First-principles data

According to r2SCAN meta-GGA, rhombohedral RbTaF₆ (rubidium hexafluorotantalate) in R3̄, rhombohedral has an electronic contribution to the dielectric constant of 2.12, a lowest optical phonon frequency at Γ of 74 cm^-1 and a highest Γ-point phonon frequency including LO–TO splitting of 687 cm^-1.

According to r2SCAN meta-GGA, triclinic Tl₂SiSe₃ in P1̄, triclinic has an electronic contribution to the dielectric constant of 7.51.

At the r2SCAN meta-GGA level, rhombohedral Na₂LiAlF₆ in R3̄, rhombohedral shows an electronic contribution to the dielectric constant of 1.90, a wavenumber of the softest optical phonon of -28 cm^-1 and a highest Γ-point phonon frequency including LO–TO splitting of 703 cm^-1.

At the r2SCAN meta-GGA level, tetragonal LiScMg₂Sn₂ in P4̄m2, tetragonal shows an electronic contribution to the dielectric constant of 14.21, a lowest optical phonon frequency at Γ of 84 cm^-1 and a highest Γ-point phonon frequency including LO–TO splitting of 308 cm^-1.

At the r2SCAN meta-GGA level, Nb2Mo2O11 in C2/m shows an electronic contribution to the dielectric constant of 4.84.

At the r2SCAN meta-GGA level, YAgS2 in I41md shows an electronic contribution to the dielectric constant of 6.94.

At the r2SCAN meta-GGA level, TlReO4 in P21 shows an electronic contribution to the dielectric constant of 3.31, a lowest optical phonon frequency at Γ of 13 cm^-1 and a highest Γ-point phonon frequency including LO–TO splitting of 997 cm^-1.

At the r2SCAN meta-GGA level, monoclinic LuZrF₇ in P2₁, monoclinic shows an electronic contribution to the dielectric constant of 2.27, a lowest optical phonon frequency at Γ of 29 cm^-1 and a highest Γ-point phonon frequency including LO–TO splitting of 643 cm^-1.

At the r2SCAN meta-GGA level, α-boron suboxide shows an electronic contribution to the dielectric constant of 5.59, a wavenumber of the softest optical phonon of 383 cm^-1, a highest Γ-point phonon frequency including LO–TO splitting of 1152 cm^-1 and a spectral width with ε′ < 0 between 770 and 1250 cm⁻¹ of 1 cm^-1.

At the r2SCAN meta-GGA level, beta-Pb3(PO4)2 in R-3m shows an electronic contribution to the dielectric constant of 4.34.

At the r2SCAN meta-GGA level, orthorhombic AgTiF₅ in Immm, orthorhombic shows an electronic contribution to the dielectric constant of 2.85, a lowest optical phonon frequency at Γ of -23 cm^-1, a highest Γ-point phonon frequency including LO–TO splitting of 749 cm^-1 and a static birefringence Δn(0) of 3.68.

According to r2SCAN meta-GGA, trigonal BaSi₂B₂O₈ in P321, trigonal has an electronic contribution to the dielectric constant of 2.66, a wavenumber of the softest optical phonon of 89 cm^-1, a highest Γ-point phonon frequency including LO–TO splitting of 1431 cm^-1 and a Pekar factor 1/ε_∞ − 1/ε_0 of 0.243.

At the r2SCAN meta-GGA level, hexagonal CsV₃O₆(SeO₃)(TeO₃) in P6₃, hexagonal shows an electronic contribution to the dielectric constant of 4.41, a lowest optical phonon frequency at Γ of 51 cm^-1, a highest Γ-point phonon frequency including LO–TO splitting of 971 cm^-1 and an average frequency of the IR-active modes of 149 cm^-1.

At the r2SCAN meta-GGA level, monoclinic NaTl₃Th₂Te₆ in C2/m, monoclinic shows an electronic contribution to the dielectric constant of 8.43.

At the r2SCAN meta-GGA level, orthorhombic KCuZrS₃ in Cmcm, orthorhombic shows an electronic contribution to the dielectric constant of 7.24.

At the r2SCAN meta-GGA level, rhombohedral GaGeSiP in R3m, rhombohedral shows an electronic contribution to the dielectric constant of 11.42, a lowest optical phonon frequency at Γ of 83 cm^-1, a highest Γ-point phonon frequency including LO–TO splitting of 479 cm^-1 and a Pekar factor 1/ε_∞ − 1/ε_0 of 0.0073.

In experiments on Sb2S3 (orthorhombic, Pnma), the electronic permittivity is 7.2 (in the basal plane). According to r2SCAN meta-GGA, Sb2S3 in P21/m has an electronic contribution to the dielectric constant of 10.69.

At the r2SCAN meta-GGA level, orthorhombic In₂IBr in Amm2, orthorhombic shows an electronic contribution to the dielectric constant of 8.41.

At the r2SCAN meta-GGA level, monoclinic CsN₃ (cesium azide) in C2/m, monoclinic shows an electronic contribution to the dielectric constant of 2.62, a lowest optical phonon frequency at Γ of 95 cm^-1 and a highest Γ-point phonon frequency including LO–TO splitting of 2178 cm^-1.

According to r2SCAN meta-GGA, monoclinic LaIO₄ in Cc, monoclinic has an electronic contribution to the dielectric constant of 4.49.

At the r2SCAN meta-GGA level, α-strontium pyrovanadate shows an electronic contribution to the dielectric constant of 3.42, a wavenumber of the softest optical phonon of 46 cm^-1, a highest Γ-point phonon frequency including LO–TO splitting of 970 cm^-1 and a Pekar factor 1/ε_∞ − 1/ε_0 of 0.197.

According to r2SCAN meta-GGA, trigonal K₂SiF₆ (potassium fluorosilicate) in P3̄m1, trigonal has an electronic contribution to the dielectric constant of 1.95, a lowest optical phonon frequency at Γ of 90 cm^-1 and a highest Γ-point phonon frequency including LO–TO splitting of 809 cm^-1.

At the r2SCAN meta-GGA level, Cs4Na3Ac7O14 in R3m shows an electronic contribution to the dielectric constant of 3.63, a lowest optical phonon frequency at Γ of 11 cm^-1, a highest Γ-point phonon frequency including LO–TO splitting of 448 cm^-1, an average frequency of the IR-active modes of 132 cm^-1 and an ionic dielectric constant ε_ion of 16.5.

At the r2SCAN meta-GGA level, triclinic Mg₅ScAl₇Si₅N₁₈ in P1, triclinic shows an electronic contribution to the dielectric constant of 4.29, a lowest optical phonon frequency at Γ of 125 cm^-1, a highest Γ-point phonon frequency including LO–TO splitting of 1019 cm^-1 and an average frequency of the IR-active modes of 481 cm^-1.

Experimentally, GaPO4 (P3121) has an electronic permittivity of 2.57 (optical). At the r2SCAN meta-GGA level, monoclinic GaPO₄ (gallium orthophosphate) in P2₁/c, monoclinic shows an electronic contribution to the dielectric constant of 2.59, a wavenumber of the softest optical phonon of 85 cm^-1, a highest Γ-point phonon frequency including LO–TO splitting of 1278 cm^-1 and a Pekar factor 1/ε_∞ − 1/ε_0 of 0.236.

According to r2SCAN meta-GGA, Li2Mg2TeO6 in C2/m has an electronic contribution to the dielectric constant of 3.01, a wavenumber of the softest optical phonon of 133 cm^-1, a highest Γ-point phonon frequency including LO–TO splitting of 752 cm^-1 and a ν(Li) for oscillation in unison with its own images of 314 cm^-1.

According to r2SCAN meta-GGA, triclinic Tl₃AsTe₃ in P1, triclinic has an electronic contribution to the dielectric constant of 15.70.

According to r2SCAN meta-GGA, AgInGeSe4 in I-4 has an electronic contribution to the dielectric constant of 7.64, a lowest optical phonon frequency at Γ of 46 cm^-1 and a highest Γ-point phonon frequency including LO–TO splitting of 285 cm^-1.

At the r2SCAN meta-GGA level, wolframite-type ScTaO4 in P2/c shows an electronic contribution to the dielectric constant of 4.67.

According to r2SCAN meta-GGA, ScTaS4 in C2 has an electronic contribution to the dielectric constant of 7.95, a wavenumber of the softest optical phonon of 85 cm^-1, a highest Γ-point phonon frequency including LO–TO splitting of 386 cm^-1, a largest principal refractive index of 3.11 and a largest principal component of the Born dynamical charge on scandium of 5.67 e.

At the r2SCAN meta-GGA level, orthorhombic BaSrHf₂O₆ in Imm2, orthorhombic shows an electronic contribution to the dielectric constant of 4.21, a lowest optical phonon frequency at Γ of 24 cm^-1, a highest Γ-point phonon frequency including LO–TO splitting of 817 cm^-1 and an average frequency of the IR-active modes of 33 cm^-1.

According to r2SCAN meta-GGA, monoclinic PbIBr (lead bromide iodide) in P2₁/m, monoclinic has an electronic contribution to the dielectric constant of 5.09.